DFT results

monoclinic ordered Cd₀.₇₅Hg₀.₂₅Te (Cm, no. 8) by PBEsol -> formation energy per atom -0.30 eV per atom
trigonal K₂Sb₂HfS₆ (P-3, no. 147) by PBEsol -> unit-cell edge length a 6.762 angstrom, unit cell dimension c 7.316 angstrom
orthorhombic Zr₂TiN₃ (Immm, no. 71) by PET-OMAD-S (machine-learned potential) -> bulk elastic modulus 242 GPa
NiBr2 (R-3m), sheet, 1 layer by LDA -> energy of cleavage 0.23 J/m²
rhombohedral ordered Cd₀.₅Zn₀.₅Te (R3m, no. 160) by PBE -> unit-cell edge length a 4.506 angstrom, unit cell dimension c 22.20 angstrom, ρ 5.526 g cm⁻³, mean nearest-neighbor separation 2.719 angstrom, shortest nearest-neighbor distance 2.668 angstrom
h-TiAl₂, (010)-oriented surface, 12.2 Å thick film by PBEsol -> density of states N(E) averaged over approximately E_F ± 0.2 eV 0.485 states/eV per atom
perovskite YTiO₃, (100)-oriented surface, 8.6 Å thick film by SevenNet-0 (machine-learned potential) -> E_surf 0.98 J/m²
MnCu2 (P-3m1), (0001) surface, 6.2 Å film by PBE (remark: doubtful) -> work function φ 5.07 eV
HfNb3N4 (Imm2) by PET-OMat-S (machine-learned potential) -> bulk elastic modulus 306 GPa
cubic NaLiO (F-43m, no. 216) by PBEsol -> mean atomic volume 11.4 Å3/atom
rhombohedral ordered AlP₀.₅Sb₀.₅ (R3m, no. 160), (11-20)-oriented surface, 4.1 Å thick film by WC (remark: doubtful: it includes the strain energy of another functional's geometry) -> E_surf 0.55 J/m²
trigonal Al₃PAs₂ (P3m1, no. 156), (11-20)-oriented surface, 4.0 Å thick film by PBEsol -> computed lowest direct band-gap energy E_dir 2.154 eV
monoclinic ordered Mg₀.₅Cd₀.₅I₂ (C2/m, no. 12) by PBE+D3(BJ) -> wavenumber of the lowest-lying optical phonon at the Brillouin zone centre (negative if imaginary) 46.64 cm-1
orthorhombic Cd₅S₂Se₂Te (Imm2, no. 44), (100)-oriented surface, 6.4 Å thick film by PBEsol -> mean nearest-neighbor separation 2.546 angstrom, film thickness (nucleus to nucleus) 5.046 angstrom, shortest nearest-neighbor distance 2.463 angstrom
orthorhombic IrNiSi₂ (Pmn2₁, no. 31), (100)-oriented surface, 3.5 Å thick film by r2SCAN (remark: doubtful: it includes the strain energy of another functional's geometry) -> E_surf 1.92 J/m²
orthorhombic tantalum pentoxide (Cmmm, no. 65), Nb replacing Ta, sublattice concentration 1/8 by HSE06@PBE -> computed largest energy gap near the Fermi level 3.887 eV, computed energy gap between occupied and unoccupied states 3.887 eV; vs expt.: undoped Ta2O5 (Amm2): band gap 4.0 eV (powder, diffuse reflectance)
Zn2SeTe (R3m) by HSE06 -> computed largest energy gap near the Fermi level 1.560 eV, computed energy gap between occupied and unoccupied states 1.560 eV; vs expt.: ZnSe0.5Te0.5 (alloy, F-43m): band gap 2.12 eV
rock salt scandium monoselenide (Fm-3m, no. 225), (001)-oriented surface, 8.1 Å thick film by PBEsol -> density of states N(E) averaged over approximately E_F ± 0.2 eV 0.531 states/eV per atom
PdCrSb2 (P-3m1), (10-10) surface, 14.1 Å film by PBEsol -> work function φ 4.76 eV
Ta3TiC4 (Pm-3m), neutral C vacancy (next to 6 Ta), 32-atom cell, from the pure elements by MACE-MPA-0 (machine-learned potential) -> defect formation energy 0.61 eV
orthorhombic Ag₂PdO₂ (Immm, no. 71), (100)-oriented surface, 9.2 Å thick film by r2SCAN -> mean nearest-neighbor separation 2.128 angstrom, film thickness (nucleus to nucleus) 7.437 angstrom, shortest nearest-neighbor distance 1.991 angstrom
Li3In2CoO6 (C2/m) by r2SCAN -> mean atomic volume 10.0 Å3/atom
w-aluminum nitride, (10-10)-oriented surface, 13.5 Å thick film by PBE+D3 -> computed lowest direct band-gap energy E_dir 2.913 eV; vs expt.: bulk AlN (wurtzite, P63mc): band gap 6.2 eV (298 K)
rhombohedral PbSnSe₂ (R-3m, no. 166), neutral interstitial Se, vs. pure elements, 28 atoms/cell by vdW-DF-cx (remark: doubtful: it includes the strain energy of another functional's geometry) -> defect formation energy 2.66 eV